Simulation summary

When Cl2 Fe2 O1 S2 Sr2 (space group I4/mmm, No. 139) is calculated with DFT-r2SCAN (remark: without LO-TO splitting), the highest zone-center phonon frequency is 354 cm⁻¹.

When Bi1 Co4 Ga2 Nb4 Sb1 (space group I-4, No. 82) is calculated with DFT-PBEsol, the bulk modulus is 174 GPa.

When hexagonal GaN (+2% equibiaxial strain in (10-10)) is calculated with GAM, the volume is 12.5 Å³ per atom. Experimentally, unstrained GaN (P63mc) has a volume of 11.52 Å³/atom (diffraction).

We ran PET-MAD-S 1.6 (machine-learned potential) on the rubidium magnesium antimonide RbMgSb (space group P4/nmm, No. 129) and found that its lowest optical phonon at the zone centre (negative if imaginary) is 64.06 cm⁻¹.

We ran rVV10 on Ta2W2S7Se (space group P3m1) and found that its elastic constant C33 is 54.72 GPa, its elastic constant C44 is 15.12 GPa and its Poisson's ratio (Hill average) is 0.231.

We ran DFT-r2SCAN on the magnesium sulfide MgS (space group P6_3mc, No. 186) (P63mc before relaxation) (remark: without LO-TO splitting) and found that its highest zone-center phonon frequency is 422 cm⁻¹. Measurements on MgS (Fm-3m) find a highest zone-centre phonon of 240 cm⁻¹ (infrared spectroscopy).

When KZn2InSe4 (space group I222) is calculated with DFT-r2SCAN, the density is 4.396 g/cm³, the mean distance to the nearest neighbour is 2.469 Å, the lattice constant a is 6.667 Å, the lattice constant b is 7.764 Å, the lattice constant c is 8.765 Å and the mean distance from the Zn site to its 2 nearest neighbours is 2.299 Å.

We ran DFT-HSE06 on Ag2 Ge1 Hg1 Se2 Te2 (space group Fmm2, No. 42) and found that its formation energy is -0.23 eV per atom.

When Co2Al2Si (space group P-3m1) (-2% uniaxial strain along [0001]) is calculated with DFT-HSE06, the calculated band gap is 0.00 eV.

When BaLuO6Br (space group P312) is calculated with r²SCAN+D3(BJ)-ATM (remark: without LO-TO splitting), the highest zone-center phonon frequency is 637 cm⁻¹.

When Se1 Si1 Y2 (space group P4/mmm, No. 123) is calculated with RPA@r²SCAN, the formation energy is -1.48 eV per atom.

When the gallium aluminum nitride Ga2Al3N5 (space group R3m, No. 160) is calculated with DFT-r2SCAN, the lowest optical phonon at the zone centre (negative if imaginary) is 99.38 cm⁻¹, the mean electronic relative permittivity is 4.683, the long-wavelength refractive index (mean over directions) is 2.164 and the birefringence (extraordinary less ordinary index) is -0.003.

When As3 Ga1 In4 Sb2 (space group R3m, No. 160) is calculated with PET-MAD-S 1.6 (machine-learned potential), the lowest optical phonon at the zone centre (negative if imaginary) is 29.33 cm⁻¹.

When Sr3Ca3GeO8 (space group C2/m) is calculated with DFT-r2SCAN (remark: without LO-TO splitting), the highest zone-center phonon frequency is 544 cm⁻¹.

When intermetallic LaTaNbIr2 (space group I-4m2, No. 119) is calculated with SCAN, the density of states within about 0.2 eV of the Fermi level is 0.617 states/eV per atom.

We ran DFT-PBEsol on the titanium cobalt silicide Ti2CoSi (space group F-43m, No. 216) (lattice parameters set to Ti2CoGa values) (remark: without LO-TO splitting) and found that its highest zone-center phonon frequency is 318 cm⁻¹.

We ran DFT-r2SCAN on Bi4 Sb1 Sc5 (space group Immm, No. 71) and found that its volume is 26.8 Å³ per atom.

When the bismuth sulfide Bi2S3 (space group R-3c, No. 167) (+0.8% axial strain in the [0001] direction) is calculated with SevenNet-0 (machine-learned potential), the volume is 28.1 Å³ per atom. Measurements on unstrained Bi2S3 (Pnma) find a volume of 24.91 Å³/atom (diffraction).

When P-Ti3AlC is calculated with r²SCAN+rVV10, the density of states within about 0.4 eV of the Fermi level is 0.645 states/eV per atom.

We ran r²SCAN+D3(BJ) on Nb8 Se3 Te1 (space group I4mm, No. 107) and found that its density is 7.813 g/cm³, its mean distance to the nearest neighbour is 2.725 Å, its lattice constant a is 4.807 Å, its lattice constant c is 20.38 Å, its mean distance from Se to its 5 nearest neighbours is 2.689 Å and its mean distance from Te to its 5 nearest neighbours is 2.887 Å.

We ran DFT-r2SCAN on the aluminum indium telluride AlIn3Te4 (space group I422, No. 97) and found that its density is 5.705 g/cm³, its mean distance to the nearest neighbour is 3.016 Å, its lattice constant a is 8.473 Å, its lattice constant c is 7.150 Å, its mean distance from In to its 4 nearest neighbours is 3.079 Å and its mean distance from Al to its 4 nearest neighbours is 3.577 Å.

We ran DFT-PBEsol on Pb1 S1 Se1 Zn1 (space group P3m1, No. 156) and found that its volume is 24.7 Å³ per atom.

When intermetallic YNi2Ga (space group P6_3/mmc, No. 194) is calculated with OFR2, the formation energy is -0.57 eV per atom.

When 1T-TiSe2 (+1.2% axial strain in the [1-100] direction) is calculated with rVV10, the density of states within about 0.2 eV of the Fermi level is 0.338 states/eV per atom, the mean Fermi velocity is 3.197 10⁵ m/s, the energy relative to the unstrained cell is 0.971 meV/atom and the uniaxial stress, positive in tension is 1.177 GPa.